{"compound": "intermetallic FeCo8", "space_group": "I4/mmm", "system": "ε_[100] = -1.6%, uniaxial", "method": "PBEsol", "volume per atom [Å3/atom]": 10.4}
{"compound": "Cs2RbScF6 (cesium rubidium scandium fluoride)", "space_group": "Fm-3m", "method": "SOGGA", "volume per atom [Å3/atom]": 20.3}
{"compound": "Sc3RhCo2", "space_group": "I4/mmm", "system": "at 1.5 GPa", "method": "PBEsol", "volume per atom [Å3/atom]": 15.0}
{"compound": "TiSn3S7Se", "space_group": "R3m", "system": "ε_[0001] = -1%, uniaxial", "method": "HSE06", "volume per atom [Å3/atom]": 23.0}
{"compound": "VMo2PtTe8 (vanadium molybdenum platinum telluride)", "space_group": "P2/m", "method": "r2SCAN+rVV10", "volume per atom [Å3/atom]": 26.6}
{"compound": "Sr2Ge3O8", "space_group": "C2/m", "method": "PBEsol", "volume per atom [Å3/atom]": 12.7}
{"compound": "intermetallic NbMoRu2Co2", "space_group": "Cm", "system": "biaxially strained by -0.5% in the (001) plane", "method": "PBEsol", "volume per atom [Å3/atom]": 13.1}
{"compound": "SiGe10C3", "space_group": "Imm2", "method": "r²SCAN", "volume per atom [Å3/atom]": 17.9}
{"compound": "C12H12O4", "space_group": "C2/m", "method": "PET-OMat-S+D3(BJ) (machine-learned potential)", "remark": "doubtful: it relaxed to a cell whose proportions differ from the given one's by over 8%", "volume per atom [Å3/atom]": 9.0, "experiment": "volume 9.20 Å³/atom (293 K, diffraction)"}
{"compound": "Hf4Pt4AlInSb2", "space_group": "I-4", "method": "PET-OMat-S (machine-learned potential)", "volume per atom [Å3/atom]": 21.2}
{"compound": "LiNbO3-type ZnTiO3", "space_group": "R3c", "system": "+3.6% uniaxial strain along [0001]", "method": "HSE06", "volume per atom [Å3/atom]": 10.5}
{"compound": "15R-SiC", "system": "ε_[1-100] = +1.6%, uniaxial", "method": "PBEsol", "volume per atom [Å3/atom]": 10.5, "experiment": "unstrained SiC (P3m1): volume 10.34 Å³/atom (diffraction)"}